Computed values

Task: estimate the OFR2 result for Ti₂ZnGa₃ [#65] (uniaxially strained by -1.5% along [100]).
Answer: density of states within about 0.2 eV of the Fermi level 0.425 states/eV per atom

Task: estimate the rev-vdW-DF2 result for orthorhombic copper metagermanate (shear strain of +4.5% between the [001] and [100] directions).
Answer: density of states within about 0.2 eV of the Fermi level 0.251 states/eV per atom, spin polarisation near the Fermi level -43.54 %, largest spin moment on one atom 0.594 μB, energy relative to the unstrained cell 1.800 meV/atom and shear stress 1.042 GPa

Task: estimate the r²SCAN result for Ta₃Hf₂W₃ [#71].
Answer: density of states within about 0.2 eV of the Fermi level 0.975 states/eV per atom

Q: What does GGA-PBEsol give for WCrCo [Imma]?
A: The density of states within about 0.2 eV of the Fermi level is 1.008 states/eV per atom.

Task: estimate the optB88-vdW+SOC result for delta-Al₃Ni₂.
Answer: density of states within about 0.2 eV of the Fermi level 0.263 states/eV per atom

Task: estimate the r²SCAN result for Ta4Nb3W [P4/mmm] (+1.6% uniaxial strain along [100]).
Answer: density of states within about 0.2 eV of the Fermi level 1.227 states/eV per atom, energy relative to the unstrained cell 2.062 meV/atom and uniaxial stress, positive in tension 2.531 GPa

Q: What does r²SCAN give for B₄NP₂Sb [#156]?
A: The density of states within about 0.2 eV of the Fermi level is 0.108 states/eV per atom.

Q: What does r2SCAN-L give for RhIn₃ [#63]?
A: The density of states within about 0.2 eV of the Fermi level is 0.348 states/eV per atom.

Task: estimate the r²SCAN result for Mn₂SbBi [#166] (using the Sc₂SbBi cell parameters).
Answer: density of states within about 0.2 eV of the Fermi level 0.311 states/eV per atom, mean Fermi velocity 8.404 10⁵ m/s, spin polarisation near the Fermi level 64.41 %, shear modulus (Hill average) 19.24 GPa, Young's modulus (Hill average) 48.74 GPa and elastic constant C11 59.80 GPa

Task: estimate the optB88-vdW result for CrVAl [#107].
Answer: density of states within about 0.2 eV of the Fermi level 0.665 states/eV per atom and mean Fermi velocity 2.718 10⁵ m/s

Task: estimate the r2SCAN+rVV10 result for CoPtCu₆ [#187].
Answer: density of states within about 0.2 eV of the Fermi level 0.506 states/eV per atom, spin polarisation near the Fermi level -38.08 % and largest spin moment on one atom 1.940 μB

Q: What does GGA-PBEsol give for Mg₂Sc₆O [#225] (-4.5% equibiaxial strain in (110))?
A: The density of states within about 0.2 eV of the Fermi level is 1.102 states/eV per atom, the energy relative to the unstrained cell is 41.03 meV/atom and the mean in-plane stress, positive in tension is -7.433 GPa.

Task: estimate the HSE result for Zn₂Al₃ [#164] (using the Au₂Al₃ cell parameters) (remark: doubtful).
Answer: density of states within about 0.2 eV of the Fermi level 0.381 states/eV per atom

Task: estimate the SCAN result for CsRuO₃ [#166].
Answer: density of states within about 0.2 eV of the Fermi level 0.473 states/eV per atom

Q: What does optB88-vdW give for simple cubic elemental silicon (+0.75% equibiaxial strain in (001))?
A: The density of states within about 0.2 eV of the Fermi level is 0.460 states/eV per atom and the mean Fermi velocity is 12.80 10⁵ m/s.

Task: estimate the r²SCAN result for PdIn3 [Pmmn] (remark: doubtful: the k-mesh, or the interpolation on it, may be too coarse).
Answer: density of states within about 0.2 eV of the Fermi level 0.368 states/eV per atom

Task: estimate the r²SCAN result for Zr2AuZn3 [R-3m].
Answer: density of states within about 0.2 eV of the Fermi level 1.182 states/eV per atom

Q: What does DFT-LDA give for Nb2PdTe4 [C2/m]?
A: The density of states within about 0.2 eV of the Fermi level is 0.584 states/eV per atom.

When UAu2 (P6/mmm) is measured, the ordered moment is 1 μB (for U, 2 K, magnetometry and neutron diffraction).
Task: estimate the HISS result for UAu₂ [#191] (remark: not the ground state; doubtful: it relaxed to a cell whose proportions differ from the given one's by over 8%).
Answer: density of states within about 0.2 eV of the Fermi level 0.410 states/eV per atom, spin polarisation near the Fermi level 8.68 % and largest spin moment on one atom 2.143 μB

Task: estimate the r²SCAN result for Ba2Au3 [R-3m].
Answer: density of states within about 0.2 eV of the Fermi level 0.517 states/eV per atom

Task: estimate the SOGGA result for In₃BSb₄ [#166] (external pressure of 6 GPa).
Answer: density of states within about 0.2 eV of the Fermi level 0.488 states/eV per atom

Q: What does PBEsol+SOC give for MnAgCuAl [#216] (-2% equibiaxial strain in (001))?
A: The density of states within about 0.2 eV of the Fermi level is 0.343 states/eV per atom, the largest spin moment on one atom is 3.521 μB and the largest orbital moment on one atom, in size is 0.005 μB.

Q: What does rev-vdW-DF2 give for Hf₆PtAl₂ [#189] (uniaxially strained by +1.6% along [11̄00])?
A: The density of states within about 0.2 eV of the Fermi level is 0.880 states/eV per atom.

Task: estimate the GGA-PBEsol result for RhPt₈ [#139] (uniaxially strained by +0.75% along [001]).
Answer: density of states within about 0.2 eV of the Fermi level 1.843 states/eV per atom, energy relative to the unstrained cell 0.509 meV/atom and uniaxial stress, positive in tension 1.341 GPa